DFT results

Calculations on ZrGeO4 (Cmmm) with HSEsol yield a calculated band gap of 2.8 eV.
Calculations on CaGeMoO6 (No. 149) (at the lattice parameters of SrGeMoO6) with HSE03 yield a calculated band gap of 2.9 eV.
Experimentally, GaSe (P-6m2) has a band gap of 2.0 eV (300 K). Calculations on gallium monoselenide (No. 187) with HSE06 yield a calculated band gap of 1.7 eV.
With r2SCAN, we obtain for ordered Sn0.2Si0.8 (No. 5) (at the lattice parameters of GeSi4) a calculated band gap of 0.6 eV.
Calculations on an atomically thin sheet of tin(II) oxide with PBEsol+SOC yield a calculated band gap of 3.0 eV.
Calculations on Cu2In5 (No. 139) (under an applied pressure of 8 GPa) with vdW-DF-cx yield a calculated band gap of 0.0 eV.
With HSE06, we obtain for ordered In0.5Ga0.5AlO3 (No. 146) a calculated band gap of 4.7 eV.
Calculations on AlTaO4 (Pbcn) with HSE06@PBE (remark: doubtful: the k-points may have missed a band edge, or a crossing of bands) yield a calculated band gap of 5.2 eV.
With LDA, we obtain for In2Ga3AlN6 (Cm) (-3% biaxial strain in the (001) plane) a calculated band gap of 1.1 eV.
Calculations on RhCo3Ni4Al8 (No. 123) (+1.5% [110]/[001] shear strain) with PBE yield a calculated band gap of 0.0 eV.
Calculations on ordered Ga0.5Al0.5N (No. 156) with HSE06 yield a calculated band gap of 4.2 eV.
Calculations on cubic perovskite AgMgF3 (Pm-3m) (on the lattice of NaMgF3) with GW (G₀W₀@PBE) yield a calculated band gap of 5.1 eV.